Within rVV10, Te2AsPSe (C2/m) is found to have a V/N of 26.8 Å3/atom.

Within HSE06+D3(BJ), InGeS3 (C2/m) (-3% biaxial strain in the (001) plane, other dimensions held) is found to have a computed minimum direct band gap of 2.099 eV.

Within DFT-HSE06, Li2CdSnTe4 (I-4) is found to have a V/N of 33.2 Å3/atom.

Li2Pd3Zn (P4/mmm) was studied in N12, where its formation energy from the elements equals -0.45 eV/atom.

NaLi2BiBr6 (R-3, rhombohedral) was studied in DFT-PBEsol, where its V/N equals 28.8 Å3/atom.

AuPd2Zn (I4/mmm) was studied in HSEsol, where its density of states within about 0.2 eV of the Fermi energy equals 0.198 states/eV per atom and its average v_F equals 11.46 10⁵ m/s.

Within DFT-HSE06, Al4NAs3 (Amm2, orthorhombic) ((010) in-plane biaxial strain of +3%) (remark: without LO-TO splitting) is found to have an ω_max(Γ) of 562 cm⁻¹.

Within DFT-PBEsol, CsLuSeTe (R3m) is found to have a V/N of 33.1 Å3/atom.

Within PET-OMAD-S (machine-learned potential), CaAl2Se4 (I422, tetragonal) is found to have a bulk modulus of 36 GPa.

Al2Se5 (I4/m) (-1% uniaxial strain along [100]) was studied in DFT-PBEsol (remark: without LO-TO splitting), where its ω_max(Γ) equals 399 cm⁻¹.

Hf2SnS6 (P-3m1, trigonal) was studied in r²SCAN+rVV10, where its computed band gap equals 1.34 eV.

Within DFT-HSE06, K2Li2SeTe (P4mm) (remark: doubtful) is found to have a hole effective mass (harmonic mean over directions) of 0.732 mₑ.

Ca3PCl3 (Cmmm) was studied in WC, where its V/N equals 25.5 Å3/atom. Measurements on Ca3PCl3 (Pm-3m) find a volume of 26.22 Å³/atom (diffraction).

CrRh4 (I4/m) (+1% uniaxial strain along [100], other dimensions held) was studied in r²SCAN+rVV10, where its density of states within about 0.2 eV of the Fermi energy equals 0.968 states/eV per atom, its spin polarisation in the vicinity of the Fermi level equals 23.78 % and its max. atomic spin moment m_s equals 2.882 Bohr magnetons.

TaPd2 (Immm, orthorhombic) (under uniaxial strain of -2.25% in the [001] direction) was studied in rVV10, where its V/N equals 16.2 Å3/atom. In the lab, unstrained TaPd2 (Immm) shows a volume of 15.36 Å³/atom (diffraction).

YSeCl (F-43m, cubic) (lattice fixed to that of LaSeCl) was studied in GW (G0W0 from PBE), where its computed band gap equals 3.82 eV.

Within DFT-PBEsol, GaAlBP3 (P3m1, trigonal) is found to have a bulk modulus of 99 GPa.

Zr4InB2S (P-6m2, hexagonal) was studied in SevenNet-0 (machine-learned potential), where its polycrystalline shear modulus in the Voigt-Reuss-Hill approximation equals 43.59 GPa, its Hill-averaged Young's modulus equals 116.3 GPa, its C11 equals 166.9 GPa, its C12 equals 84.02 GPa, its C13 equals 90.44 GPa and its C33 equals 188.0 GPa.

Within DFT-PBEsol, Hf3MoC4 (Pmmm, orthorhombic) is found to have a Debye temperature from elastic constants of 589.1 K.

PtCu2 (P-3m1, trigonal) was studied in EAM (force field), where its lowest zone-centre optic mode frequency (negative when imaginary) equals 69.84 cm⁻¹.

Within r²SCAN+SOC, TiW2Ru5Al2 (P4/mmm, tetragonal) is found to have a density of states within about 0.2 eV of the Fermi energy of 0.571 states/eV per atom.

marcasite-type RuN2 (P = 3 GPa) was studied in DFT-HSE06, where its density of states within about 0.2 eV of the Fermi energy equals 0.231 states/eV per atom.

Ga4B2N4AsP (Cm) was studied in SCAN (remark: doubtful: it includes the strain energy of another functional's geometry), where its formation energy from the elements equals -0.42 eV/atom.

Within r²SCAN-L, Al4SnSiSe2 (I-4, tetragonal) is found to have a computed minimum direct band gap of 1.361 eV.

Within vdW-DF, Cd2Hg5Te7 (R3m, rhombohedral) (remark: doubtful: it includes the strain energy of another functional's geometry) is found to have a formation energy from the elements of -0.23 eV/atom.

Within DFT (LDA), LaYCN2O2 (P3m1, trigonal) (P = 10 GPa) is found to have a V/N of 13.6 Å3/atom.

Within SevenNet-0 (machine-learned potential), LaRhH6 (R-3m, rhombohedral) (remark: without LO-TO splitting) is found to have an ω_max(Γ) of 1689 cm⁻¹.

ordered ZnS0.4Te0.6 (R3m, rhombohedral) was studied in DFT-r2SCAN, where its electron effective mass equals 0.16 mₑ.

Within r²SCAN+D3(BJ), LiAuP2 (C2/m, monoclinic) is found to have a computed minimum direct band gap of 1.594 eV.

Within DFT-HSE06, Pd3Ag3Sn2 (P-6m2, hexagonal) is found to have a V/N of 17.3 Å3/atom.

Sr2PtSe (P4/mmm) was studied in DFT-PBEsol, where its C33 equals 108.2 GPa, its C44 equals 16.44 GPa, its Voigt-Reuss-Hill Poisson ratio ν_VRH equals 0.274, its polycrystalline longitudinal sound velocity equals 3.525 km/s, its transverse sound velocity v_t of the polycrystalline aggregate equals 1.966 km/s and its Debye temperature from elastic constants equals 212.4 K.

HfCl4 (I-42m, tetragonal) was studied in rVV10, where its computed minimum direct band gap equals 4.686 eV.